CdHgOSe(100) (space group No. 29), thickness t = 16.7 Å; HSE06 hybrid DFT; calculated Eg^dir: 0.889 eV
Sr2Rh2Ga3 (space group No. 12); HISS; average DOS within approximately ±0.4 eV of the Fermi level: 0.326 states/eV per atom
Sr4ZnIn3 (space group P4/mmm), (110) surface, 11.1 Å film; SOGGA (remark: doubtful: it includes the strain energy of another functional's geometry); specific surface energy: 0.6 J/m²
BaRh2Zn(11-20) (space group No. 160), thickness t = 6.6 Å; HISS+SOC; average DOS within approximately ±0.2 eV of the Fermi level: 0.366 states/eV per atom
Fr5Br4I (space group Immm); DFT (PBEsol) (remark: without LO-TO splitting); top zone-centre optical mode: 83 cm⁻¹
YbZnSn, slab cut parallel to the (11-20) plane, ≈9-Å-thick layer; r2SCAN meta-GGA; WF: 3.8 eV
Ba3FeO4 (space group No. 167), Al(Fe), 1-in-4 replacement; r2SCAN meta-GGA (remark: doubtful: the moment doesn't fit the electron count, so bands are partly filled on this k-mesh); net magnetic moment of the simulation cell (spin only): 11.22 Bohr magnetons; largest local magnetic moment (spin contribution): 3.196 Bohr magnetons
Nb5Pd2 (space group No. 139), Pd(Nb)^{×} (next to 9 Nb and 5 Pd), 35-atom supercell; DFT (PBEsol); average DOS within approximately ±0.4 eV of the Fermi level: 0.928 states/eV per atom
Ta7V6(10-11) (space group No. 166), thickness t = 8.6 Å; DFT (PBEsol); specific surface energy: 2.9 J/m²
CaAu6Zn6 (space group No. 191), Zn(Au)^{×} (14-fold site), 39-atom supercell, referenced to the pure elements; r2SCAN meta-GGA; formation enthalpy: 0.5 eV
Nb4SnC2S(11-20) (space group No. 187), thickness t = 6.5 Å; r2SCAN meta-GGA; WF: 3.9 eV
Pd12In3Sn (space group No. 123), Ge(In) (site 1 of 2), 1-in-6 replacement; DFT (PBEsol); substitutional energy: 0.2 eV
Zr3GeO(100) (space group No. 63), thickness t = 5.3 Å; r²SCAN+D3(BJ); average DOS within approximately ±0.2 eV of the Fermi level: 0.563 states/eV per atom
PtTe (space group R-3m), S substituting for Te, 1 in 14; SG4 (remark: doubtful: it includes the strain energy of another functional's geometry); substitutional energy: 0.3 eV
V3WMo4 (space group No. 123), Vac(W)^{×}, 32-atom supercell; r2SCAN meta-GGA; average DOS within approximately ±0.4 eV of the Fermi level: 0.746 states/eV per atom
Sc2O2ClBr (space group No. 25), freestanding sheet, 1 monolayer; r²SCAN+D3(BJ) (remark: doubtful); ionization potential (IP): 7.7 eV
IrAsTe (space group Pca21); HSE06 hybrid DFT; mean atomic volume: 20 Å3/atom
ScZrTi2P2(100) (space group No. 107), thickness t = 3.7 Å; DFT-LDA; WF: 3.6 eV
Co3Pt2Ni3 (space group No. 115), Pt(Co)^{×} (next to 2 Co, 6 Ni and 4 Pt), 32-atom supercell; r2SCAN meta-GGA; average outward breathing displacement of the defect's nearest neighbours: 0.046 Å; maximum host-atom displacement Δr_max: 0.070 Å
CdHg2Zn3S6 (space group P3m1), B substituting for Zn (site 2 of 3), 1 in 9; DFT (PBEsol) (remark: doubtful); substitutional energy: 2.9 eV
ScInF4 (space group No. 2), Ti(Sc), 1-in-6 replacement; DFT-LDA; net magnetic moment of the simulation cell (spin only): 1 Bohr magnetons; largest local magnetic moment (spin contribution): 0.980 Bohr magnetons
PdPb2 (space group No. 140); HSE06 hybrid DFT; C33: 116.2 GPa; C44: 15.15 GPa; ν_VRH: 0.364; polycrystalline longitudinal elastic wave velocity vl: 2.888 km/s; transverse sound velocity vt of the polycrystalline aggregate: 1.337 km/s; Debye temperature from elastic wave velocities: 156.6 K [experiment: Debye temperature = 152 K (calorimetric, low-temperature specific heat)]
Nb3W9S16Cl2Te6 (space group P3), close pair; r2SCAN meta-GGA (remark: doubtful: it includes the strain energy of another functional's geometry); pairwise interaction energy ΔE_int (positive = repulsive): 0.601 eV
Ti3MoPt(001) (space group No. 63), thickness t = 4.4 Å; HSE06 hybrid DFT; calculated energy band gap: 0.0 eV
Hf2Ti2VN5 (space group No. 166), Hf(Ti)^{×}, 40-atom supercell; r2SCAN meta-GGA; average DOS within approximately ±0.4 eV of the Fermi level: 0.405 states/eV per atom
Ba3Pd3Cu, (001) film, about 15 Å thick (on the ordered crystal's own axes), with Zn for the outermost Pd; HSEsol+SOC; calculated energy band gap: 0.0 eV
Rb2TcBr2I4(001) (space group No. 12), thickness t = 12.6 Å; CHGNet 0.3.0 (machine-learned potential) (remark: doubtful: a label or description may not fit the structure that was computed); specific surface energy: 0.0 J/m²
CaCuF6 (space group No. 148), V(Ca)^{×}, 32-atom supercell, referenced to the pure elements; PET-OMat-S (machine-learned potential); formation enthalpy: 12.7 eV
Au2Cu2Sn (space group No. 107), V(Cu)^{×} (9-fold site), 25-atom supercell; r2SCAN meta-GGA; average DOS within approximately ±0.4 eV of the Fermi level: 0.298 states/eV per atom
RbLiZnO2 (space group No. 12), S(O) (3-fold site), 4.17% S doping; r²SCAN+D4; calculated maximum bandgap in the neighbourhood of the Fermi energy: 2.852 eV; calculated HOMO-LUMO gap: 2.852 eV
MgNi2IrO6 (space group No. 146), Pt(Ni) (site 1 of 2), 1-in-8 replacement; r2SCAN meta-GGA (remark: doubtful: the moment doesn't fit the electron count, so bands are partly filled on this k-mesh); net magnetic moment of the simulation cell (spin only): 11.79 Bohr magnetons; largest local magnetic moment (spin contribution): 1.415 Bohr magnetons
akimotoite (MgSiO3) (space group R-3), Ru substituting for Si, 1 in 14; r2SCAN meta-GGA; net magnetic moment of the simulation cell (spin only): 2 Bohr magnetons